Computed values

[PET-OMAD-S (machine-learned potential)] V2C (I4/mcm): mean atomic volume = 10 Å3/atom; vs lab value: V2C (Pbcn): volume = 10.99 Å³/atom (diffraction)
[r2SCAN] Ag5FCl4 (I4/mmm, #139), (001)-plane biaxial strain: +1.2%: (001) out-of-plane strain = -1.102 %
[optB88-vdW] CsCl-type CdLa (Pm-3m): mean density of states in a window of roughly ±0.2 eV centred on EF = 1.261 states/eV per atom, mean carrier speed at the Fermi energy = 3.330 10⁵ m/s, Voigt–Reuss–Hill shear modulus = 18.85 GPa, polycrystalline shear wave velocity = 1.637 km/s, Debye temperature (elastic) = 176.8 K
[SevenNet-0 (machine-learned potential)] MnCo2Pt5Ni2 (P2/m): softest optical mode frequency at q = 0 (negative if unstable) = 36.12 1/cm
[MACE-MPA-0 (machine-learned potential)] MnAl6Pb2 (P-62m) (remark: doubtful: it relaxed to a cell whose proportions differ from the given one's by over 8%; without LO-TO splitting): maximum zone-center phonon frequency (no LO-TO splitting) = 263 1/cm
[HSE06] CuIrTi2Zr2 (P4/mmm, #123): mean atomic volume = 17 Å3/atom
[AK13] WSe2 (P-6m2, #187), under 4 GPa (remark: doubtful): harmonic average of the effective mass of holes over crystal directions = 1.115 m_0; vs lab value: WSe2 (single layer, P63/mmc): hole mass = 0.54 m_e (monolayer, film, ARPES)
[GW (G₀W₀@HSE06)] BiBa2H (P4/nmm, #129): computed lowest direct bandgap = 1.473 eV
[r2SCAN] Pt6FeCr (P4/mmm, #123), (110)-plane biaxial strain: -1.6%: mean atomic volume = 15 Å3/atom
[PET-OMat-S (machine-learned potential)] SnHgAg2S2Se2 (Amm2, #38): enthalpy of formation = -0.2 eV/atom
[PBEsol] Bi2UO6 (P-3m1, #164), (0001)-plane biaxial strain: +1%: mean atomic volume = 14 Å3/atom
[r2SCAN] SnCdTi6 (Pmm2, #25): mean atomic volume = 18 Å3/atom
[PBEsol] Ba3NaMg4 (P4/mmm): enthalpy of formation = 0.0 eV/atom
[PBEsol] Cd3Be2SSe4 (I-4m2, #119), (001)-plane biaxial strain: -3% (remark: doubtful): harmonic average of the effective mass of holes over crystal directions = 0.247 m_0
[PBEsol] PbSr2Ba2GeS8 (Pm, #6): enthalpy of formation = -1.4 eV/atom
[GLLB-SC] Ba2BiTaO6 (R-3), +3.6% shear strain between [1-100] and [0001]: effective mass of electrons = 0.59 m_0